{"compound": "orthorhombic NaOH", "method": "HSE06@PBE", "calculated lowest direct band-gap energy E_dir [eV]": 4.576}
{"compound": "Sb2S3", "space_group": "R-3m", "system": "+1% isotropic strain within the (0001) plane", "method": "HSE06@PBE", "calculated lowest direct band-gap energy E_dir [eV]": 0.533, "lab value": "unstrained Sb2S3 (Pnma): smallest direct gap = 1.72 eV (single crystal, direct, optical absorption)"}
{"compound": "CdCaSi2O6", "space_group": "C2/c", "method": "PBE0", "calculated lowest direct band-gap energy E_dir [eV]": 6.407}
{"compound": "SnMgO3", "space_group": "R32", "system": "lattice parameters set to CdSnO3 values", "method": "HSEsol", "calculated lowest direct band-gap energy E_dir [eV]": 3.101}
{"compound": "CdI2-type HfSe2", "method": "GW (G0W0@LDA)", "calculated lowest direct band-gap energy E_dir [eV]": 1.913, "lab value": "smallest direct gap = 2.02 eV (1T, reflectivity)"}
{"compound": "B1 KF", "system": "+1.6% isotropic strain within the (001) plane", "method": "GW (G0W0@LDA)", "calculated lowest direct band-gap energy E_dir [eV]": 10.03, "lab value": "unstrained KF (Fm-3m): band gap = 10.8 eV"}
{"compound": "ordered Hg0.125Zn0.875Se0.125Te0.875", "space_group": "Pm", "system": "+2% uniaxial strain parallel to [001]", "method": "HSE06@PBE", "calculated lowest direct band-gap energy E_dir [eV]": 1.198}
{"compound": "Ga4AlAsPSb3", "space_group": "Cm", "system": "-1.5% uniaxial strain along [001]", "method": "PBE+D4", "calculated lowest direct band-gap energy E_dir [eV]": 0.292}
{"compound": "α-quartz SiO2", "space_group": "P3221", "system": "+1% isotropic strain within the (0001) plane", "method": "HSE", "calculated lowest direct band-gap energy E_dir [eV]": 7.753, "lab value": "unstrained SiO2 (P42/mnm): optical gap = 8.75 eV (single crystal, 290 K, optical absorption threshold)"}
{"compound": "ordered Hf0.5Zr0.5O2", "space_group": "Pmmn", "system": "[100], [001] shear strain component = +2.25%", "method": "HSE06@PBE", "calculated lowest direct band-gap energy E_dir [eV]": 6.285}
{"compound": "ordered Zn0.5Cd0.5SnO3", "space_group": "Cm", "method": "mBJ", "calculated lowest direct band-gap energy E_dir [eV]": 2.657}
{"compound": "NbBiLi2O6", "space_group": "R-3", "method": "GGA-PBE", "calculated lowest direct band-gap energy E_dir [eV]": 1.526}